First-principles data

Within rev-vdW-DF2, ordered InSe₀.₅S₀.₅ (Cm, No. 8) (+2% uniaxial strain along [010]) is found to have a mean atomic volume of 25.6 Å^3/atom.
face-centered cubic Zn was studied in PET-OMat-S (machine-learned potential), where its mean atomic volume equals 15.2 Å^3/atom. In the lab, Zn (P63/mmc) shows a volume of 15.21 Å³/atom (diffraction).
AgO₄VZn (I4̄, No. 82) was studied in r2SCAN+rVV10, where its mean atomic volume equals 15.0 Å^3/atom.
Within HSE03+SOC, Ba₄LiZn (P4/mmm, No. 123) is found to have a mean atomic volume of 47.8 Å^3/atom.
CuRuTa₂ (Cmmm, No. 65) was studied in GAM, where its mean atomic volume equals 15.6 Å^3/atom.
Within GGA-PBEsol, ordered Al₂Se₁.₅S₀.₅Te (C2, No. 5) (remark: doubtful: this method may have relaxed the cell to another structure than the given one) is found to have a mean atomic volume of 23.3 Å^3/atom.
Within PET-MAD-S 1.6 (machine-learned potential), Pt₃Ti₅ (Cmmm, No. 65) is found to have a mean atomic volume of 15.8 Å^3/atom.
Within MS1, GaGeSb (P3̄m1, No. 164) is found to have a mean atomic volume of 27.0 Å^3/atom.
Within r²SCAN, CdSe₃Zn₂ (P3m1, No. 156) is found to have a mean atomic volume of 24.7 Å^3/atom.
Within r²SCAN, Ba₂ErO₆Sb (Fm3̄m, No. 225) is found to have a mean atomic volume of 14.9 Å^3/atom. When it is measured, the volume is 14.80 Å³/atom (diffraction).
Within PET-OMAD-S (machine-learned potential), Au₂In (I4/mmm, No. 139) is found to have a mean atomic volume of 18.7 Å^3/atom.
Within PET-MAD-S 1.6 (machine-learned potential), ordered Cd₀.₅Hg₀.₅Te (Pmn2₁, No. 31) is found to have a mean atomic volume of 37.4 Å^3/atom.
Within r²SCAN, CdSiSr (P6₃/mmc, No. 194) is found to have a mean atomic volume of 26.5 Å^3/atom.
Au₃Zn (Cmmm, No. 65) was studied in GGA-PBEsol, where its mean atomic volume equals 16.4 Å^3/atom. In experiments on Au3Zn (Cmce), the volume is 16.26 Å³/atom (diffraction).
Within SCAN+rVV10, Ge₄Si₃Sn₅ (P3m1, No. 156) is found to have a mean atomic volume of 26.4 Å^3/atom.
AgBr₅Pb₂ (C2/c, No. 15) was studied in PET-OMat-S (machine-learned potential), where its mean atomic volume equals 30.8 Å^3/atom. As measured, it has a volume of 29.22 Å³/atom (diffraction).